{"compound": "Co₃ScB₂", "space_group": "P6/mmm", "system": "+2% uniaxial strain along [11-20]", "method": "r²SCAN", "lattice constant c [Å]": 2.881, "density [g/cm³]": 6.662, "mean distance to the nearest neighbour [Å]": 2.155, "shortest distance from Co to its first shell of neighbours [Å]": 2.020, "longest distance from Co to its first shell of neighbours [Å]": 2.028, "mean transverse strain [%]": -0.551, "lab value": "unstrained Co3ScB2 (P6/mmm): a = 4.889, c = 2.977 Å (diffraction)"}
{"compound": "PoAl₂S₄", "space_group": "I4/m", "method": "r²SCAN+D3(BJ)", "hole mass (harmonic mean over directions) [m_e]": 0.992}
{"compound": "HfTlCsF₆", "space_group": "P312", "method": "PET-MAD-S 1.6 (machine-learned potential)", "volume [Å³ per atom]": 23.4}
{"compound": "CaIn2O4", "space_group": "Cmcm", "system": "+0.5% biaxial strain in the (100) plane", "method": "PBEsol", "energy relative to the unstrained cell [meV/atom]": 0.605, "mean in-plane stress, positive in tension [GPa]": 1.533}
{"compound": "GaN (gallium mononitride)", "system": "+2% biaxial strain in the (10-10) plane, other dimensions held", "method": "AM05", "theoretical smallest direct gap [eV]": 1.601, "lab value": "unstrained GaN (hexagonal, P63mc): band gap 3.4 eV"}
{"compound": "IrScSi", "space_group": "P6̄2m", "method": "r²SCAN", "density [g/cm³]": 9.378, "mean distance to the nearest neighbour [Å]": 2.577, "lattice constant a [Å]": 6.538, "lattice constant c [Å]": 3.806, "mean distance from the Ir site to its 4 nearest neighbours [Å]": 2.503}
{"compound": "Mg2LaZn2", "space_group": "I4/mmm", "system": "-1% biaxial strain in the (110) plane", "method": "SevenNet-l3i5 (machine-learned potential)", "volume [Å³ per atom]": 22.7}
{"compound": "Zr₂S₂SeTe", "space_group": "P3m1", "system": "+1.5% biaxial strain in the (0001) plane, other dimensions held", "method": "r²SCAN+D3(BJ)", "lowest optical phonon at the zone centre (negative if imaginary) [cm⁻¹]": 24.27}
{"compound": "RbKMgH4", "space_group": "I4mm", "system": "at 10 GPa", "method": "r²SCAN", "static dielectric constant": 5.8}
{"compound": "Mo2Co2PtNi", "space_group": "P4/mmm", "system": "on the lattice of Fe2Co2PtNi", "method": "PET-OMat-S (machine-learned potential)", "remark": "without LO-TO splitting", "highest zone-center phonon frequency [cm⁻¹]": 250}
{"compound": "Ti₃Si₅", "space_group": "P6̄2m", "method": "LDA", "density of states within about 0.2 eV of the Fermi level [states/eV per atom]": 0.485}
{"compound": "V₂NbZrN₄", "space_group": "Pmm2", "method": "PBEsol", "bulk modulus [GPa]": 316}